Calculated properties

BaGeO<sub>3</sub> in #155 by HSE06@PBE -> theoretical minimum vertical band gap 2.413 eV
Li6SnWS8 in P-42m by DFT-HSE06 (remark: doubtful: the step to a band edge, which was taken from another method's bands, may not hold here) -> theoretical minimum vertical band gap 0.814 eV
KAu<sub>3</sub>S<sub>2</sub> in #12, -2.25% biaxial strain in the (001) plane, other dimensions held by PBE+D3 -> theoretical minimum vertical band gap 1.164 eV
8H-ZnS in P63mc, -3% biaxial strain in the (0001) plane by DFT-PBE -> theoretical minimum vertical band gap 2.052 eV; vs expt.: unstrained ZnS (8H, P63mc): band gap 3.83 eV
CdZnSSe in P3m1, +2.4% uniaxial strain along [0001] by DFT-PBEsol -> theoretical minimum vertical band gap 0.450 eV; vs expt.: Cd0.5Zn0.5S0.5Se0.5 (wurtzite, P63mc): band gap 2.43 eV (film, 300 K, optical transmission)
Ge2SiN4 in Pm, +2% uniaxial strain along [010] by PBE+D3(BJ) -> theoretical minimum vertical band gap 3.163 eV
Te-I by AM05 (remark: doubtful: the gap is so narrow that the bands may be crossed or inverted) -> theoretical minimum vertical band gap 0.048 eV; vs expt.: band gap 0.33 eV
anatase TiO<sub>2</sub> by HSE03 -> theoretical minimum vertical band gap 3.649 eV; vs expt.: smallest direct gap 3.5 eV (anatase)
BiNbO<sub>4</sub> in #65 by HSE06@PBE -> theoretical minimum vertical band gap 2.724 eV; vs expt.: BiNbO4 (P-1): band gap 3.36 eV (powder, diffuse reflectance)
WS2 in P63/mmc by vdW-DF-cx -> theoretical minimum vertical band gap 1.861 eV; vs expt.: smallest direct gap 1.98 eV (300 K, A exciton transition energy, exciton binding not added)
Ga<sub>2</sub>AlSbAs<sub>2</sub> in #119 by DFT-PBEsol -> theoretical minimum vertical band gap 0.278 eV
SrMg<sub>2</sub>Sb<sub>2</sub> in #164 by HSE03 -> theoretical minimum vertical band gap 2.002 eV
Ga<sub>2</sub>Al<sub>2</sub>GeO<sub>8</sub> in #12 by HSE06@PBE -> theoretical minimum vertical band gap 4.921 eV
SnGeO<sub>4</sub> in #109, +3% biaxial strain in the (001) plane, other dimensions held by DFT-r2SCAN -> theoretical minimum vertical band gap 1.301 eV
ScGe<sub>2</sub>SbTe<sub>5</sub> in #156, -0.75% biaxial strain in the (0001) plane by HSE03 -> theoretical minimum vertical band gap 0.591 eV
2H-MoTe<sub>2</sub>, -2% biaxial strain in the (0001) plane by HSE06@PBE -> theoretical minimum vertical band gap 1.527 eV; vs expt.: unstrained MoTe2 (P63/mmc): smallest direct gap 1.03 eV (room-temperature photoluminescence)
SnPbO2 in P4mm, -4.5% biaxial strain in the (001) plane, other dimensions held by DFT-HSE06 (remark: doubtful: the gap is so narrow that the bands may be crossed or inverted) -> theoretical minimum vertical band gap 2.175 eV
Mg<sub>3</sub>HgO<sub>4</sub> in #65, -2.25% biaxial strain in the (100) plane by SCAN -> theoretical minimum vertical band gap 1.655 eV
Sr3BPO3 in P63/mmc by DFT-HSE06 -> theoretical minimum vertical band gap 3.222 eV
Rb<sub>2</sub>TaNbO<sub>6</sub> in #25 by GW (G0W0@PBE) -> theoretical minimum vertical band gap 3.869 eV
Bi<sub>4</sub>AsO<sub>4</sub>I in #12, -1.5% uniaxial strain along [001] by r2SCANh -> theoretical minimum vertical band gap 1.064 eV
SnGe<sub>2</sub>Si<sub>3</sub>N<sub>8</sub> in #6, -3% uniaxial strain along [100] by HSE06@PBE -> theoretical minimum vertical band gap 4.107 eV
CdS in #186, on the lattice of CdSe by DFT-r2SCAN -> theoretical minimum vertical band gap 1.330 eV; vs expt.: unstrained CdS (P63mc): band gap 2.42 eV (bulk)
Ga<sub>2</sub>AsP in #11 by HSE06@PBE -> theoretical minimum vertical band gap 1.043 eV; vs expt.: GaP0.5As0.5 (alloy, F-43m): smallest direct gap 2.04 eV (polycrystal, 1e+17 carriers per cm³, 300 K, electroreflectance)
Ga2AlP3 in P63mc by HSE06@PBE -> theoretical minimum vertical band gap 2.430 eV
LiTl2InF6 in Fm-3m, +2% uniaxial strain along [001], other dimensions held by PBE0@PBE -> theoretical minimum vertical band gap 6.044 eV
Sc<sub>2</sub>ZnSnO<sub>6</sub> in #187, at 8 GPa by SCAN -> theoretical minimum vertical band gap 0.769 eV
AlH<sub>3</sub> in #58, -1% uniaxial strain along [100] by vdW-DF -> theoretical minimum vertical band gap 3.652 eV; vs expt.: unstrained AlH3 (R-3c): optical gap 3.72 eV (powder, UV-vis diffuse reflectance absorption edge)
CaMg<sub>2</sub>PBi in #156, +3.6% biaxial strain in the (11-20) plane, other dimensions held by GW (G0W0@LDA) -> theoretical minimum vertical band gap 0.609 eV
GaAlN2 in P3m1, on the lattice of InAlN2 by r2SCANh -> theoretical minimum vertical band gap 2.583 eV
GaSe, sheet by HSE06@PBE -> theoretical minimum vertical band gap 2.885 eV
cubic LaAlO<sub>3</sub> by DFT-PBE -> theoretical minimum vertical band gap 3.663 eV; vs expt.: LaAlO3 (perovskite, R-3c): band gap 5.6 eV